Calculated properties

PdPt₃GeSi₃ in Pm, monoclinic, +3% (100) biaxial strain; r2SCAN meta-GGA; V/N 15.9 A^3/atom
AlTa₃C₄ in Cmmm, orthorhombic; MACE-MPA-0 (machine-learned potential); E_form -0.37 eV atom⁻¹
Mg2CdZnO4 in P4/mmm, at 3 GPa; PET-MAD-S 1.6 (machine-learned potential); frequency of the lowest Γ-point optical mode (negative values denote imaginary frequencies) 119.1 cm-1
GaMnPt₂ in Fm-3m, cubic; DFT-LDA; density of electronic states g(E) within roughly 0.2 eV on either side of the Fermi level 0.552 states/eV per atom; Fermi-surface average of vF 5.564 10⁵ m/s; spin polarization around the Fermi energy -21.28 %; maximum local spin moment 3.583 μ_B
B2 AlNi in Pm-3m, cubic; PET-OMat-S (machine-learned potential); V/N 12.0 A^3/atom [observed: volume 11.96 Å³/atom (diffraction)]
TiSiO₄ in P2, monoclinic, +3% strain along [001], no Poisson relaxation; rigid-ion Morse (force field) (remark: without LO-TO splitting); highest-frequency Γ mode without LO–TO splitting 1026 cm-1
SnTiBa₂O₆ in Fm-3m, cubic, -1.2% (001) biaxial strain; DFT (PBEsol); frequency of the lowest Γ-point optical mode (negative values denote imaginary frequencies) 108.6 cm-1; ⟨ε∞⟩ 5.281; directionally averaged long-wavelength refractive index 2.298; optical anisotropy Δn (ne − no) -0.003
Ti₂ZrPb₃O₉ in Pmm2, orthorhombic, (001) plane strained biaxially by +1%, remaining dimensions unchanged; DFT (PBEsol) (remark: doubtful); reciprocal of the direction-averaged inverse hole effective mass 0.528 m₀